DFT results

compound, space group, system, functional, remark, result, experimental value
bcc Fe, Im-3m, "(110) surface, 16.0 Å film", optB88-vdW, doubtful: it includes the strain energy of another functional's geometry, surface energy 2.8 J/m², Fe (Im-3m): mean surface energy = 2.1 J/m² (generally measured just below the melting point)
ordered MoS1.5Te0.5, "Cm, no. 8", "2D sheet, 2 layers", r2SCAN+D3(BJ), -, mean distance to the nearest neighbour 2.450 Å; height between the outermost atoms 10.06 Å; mean spacing of the layers 6.578 Å, -
graphite (carbon), "P63/mmc, no. 194", -, rev-vdW-DF2, -, volume 9 Å³ per atom, volume = 8.82 Å³/atom (diffraction)
K2RbCl3, I4/mmm, "(110) surface, 6.3 Å film", HSE06@PBE, -, ionization potential 7.1 eV, -
As2STe2, "Cm, no. 8", "(010)-oriented surface, 5.9 Å film", DFT (r2SCAN), -, ionization potential 4.5 eV, -
ordered CuBr0.5Cl0.5, "Cm, no. 8", -, DFT-PBE, -, energy of mixing from CuCl and CuBr in the P63mc structure 3.000 meV/atom, -
palladium nickel silicide PdNiSi4, "R-3m, no. 166", "(11-20)-oriented surface, 5.9 Å film", DFT-PBEsol, -, surface energy 1.3 J/m², -
Ge2N2O, "Cmc21, no. 36", "(110)-oriented surface, 9.8 Å film", DFT-PBEsol, -, electron affinity 4.5 eV, -
Mg3SSe2, "Cmc21, no. 36", "(010)-oriented surface, 10.8 Å film", DFT (r2SCAN), doubtful: it includes the strain energy of another functional's geometry, surface energy 0.5 J/m², -
In2GaAlN4, Cm, -, DFT-PBE, -, shortest distance between two atoms 1.935 Å, -
gallium(III) phosphide, "R-3m, no. 166", -, DFT-PBE, -, energy of formation -0.3 eV per atom, GaP (F-43m): formation enthalpy = -103.8 kJ/mol (from red phosphorus)
MoReS4, -, "neutral S vacancy (next to 1 Mo and 2 Re) in a sheet, 36-atom cell", DFT-PBE, doubtful, density of states within about 0.4 eV of the Fermi level 0.329 states/eV per atom, -
B6NSb5, "P31m, no. 157", "substitutional Cd on the B site (CdB) (site 3 of 3), 1 in 18", PBE+D4, doubtful, net spin moment of the cell 0.000 μB; largest spin moment on one atom 0.000 μB, -
titanium molybdenum nitride TiMoN2, "P-6m2, no. 187", "(11-20)-oriented surface, 4.3 Å film", DFT-PBE, -, work function 3.8 eV, -
orthorhombic SRO, -, -, DFT-PBE, -, density of states within about 0.4 eV of the Fermi level 0.462 states/eV per atom; spin polarisation near the Fermi level -39.18 %, -
C2SiW, "P63mc, no. 186", "(11-20)-oriented surface, 4.7 Å film", DFT-PBE, -, calculated band gap 0.0 eV, -
Fe-Co-Ni compound Fe5Co2Ni3, "P2/m, no. 10", "(110)-oriented surface, 6.4 Å film", PET-OMat-S (machine-learned potential), -, surface energy 2.5 J/m², -
hafnium tungsten oxide HfWO4, "Cmmm, no. 65", "(100)-oriented surface, 10.1 Å film", DFT (LDA), -, work function 5.1 eV, -
ordered In0.5Ga0.5Se, "R3m, no. 160", "2D sheet, 1 layer", PBE+D3(BJ), doubtful, electron affinity 4.5 eV, -
ordered HfSe0.5Te1.5, "P3m1, no. 156", -, optB88-vdW, -, density of states within about 0.4 eV of the Fermi level 0.357 states/eV per atom, -
Zr3Ru3V2Si, P-6, -, DFT-PBE, -, volume 17 Å³ per atom, -
yttrium aluminum nitride YAl4N5, "C2/m, no. 12", "(100)-oriented surface, 8.7 Å film", DFT-PBEsol, -, work function 4.8 eV, -
Ta-W-Mo compound TaW6Mo, "P2/m, no. 10", "neutral Ta vacancy defect (VTa), 32-atom cell, from the pure elements", MACE-MPA-0 (machine-learned potential), -, defect formation energy 3.8 eV, -
titanium zirconium vanadium oxide Ti2ZrVO8, "C222, no. 21", -, hybrid DFT (HSE06), -, largest spin moment on one atom 0.794 μB, -
Al4P3As, I-42m, "Sn substituting for As, under -0.5% of biaxial strain in the (001) plane, 1 in 4", DFT-PBEsol, -, calculated widest gap near the Fermi level 0.283 eV; calculated gap between filled and empty levels 0.000 eV, -
CuPt-type In0.5Al0.5P, -, "(11-20)-oriented surface, 8.0 Å film", DFT-PBEsol, -, calculated smallest direct gap 1.692 eV, "In0.5Al0.5P (zincblende random alloy, F-43m): smallest direct gap = 2.6 eV (film, low-temperature optical absorption)"
wurtzite indium(III) nitride, "P63mc, no. 186", -, DFT (r2SCAN), -, lattice constant a 3.551 Å; lattice constant c 5.728 Å; density 6.839 g/cm³; mean distance to the nearest neighbour 2.163 Å; shortest distance between two atoms 2.163 Å, "a = 3.548 Å (hexagonal), density = 6.88 g/cm³"
ordered YGa0.5Al0.5N2, "P2/m, no. 10", "substitutional Ti on the Ga site (TiGa), 1 in 4", DFT-PBE, doubtful: it includes the strain energy of another functional's geometry, substitution energy -3.1 eV, -
silver chromium disulfide, "R3m, no. 160", "(11-20)-oriented surface, 5.3 Å film", DFT-PBE, -, net moment 0.8 μB per atom, -
CdPbSSe, "R3m, no. 160", "neutral S interstitial (S_i), 28-atom cell, from the pure elements", DFT (LDA), doubtful: it includes the strain energy of another functional's geometry, defect formation energy 0.4 eV, -
ordered W0.6Mo0.4, "Fmmm, no. 69", "(010)-oriented surface, 4.5 Å film", DFT (r2SCAN), -, surface energy 3.2 J/m², -
PbSn2O3, P21/m, -, rev-vdW-DF2, -, mean spacing of the layers 4.945 Å, -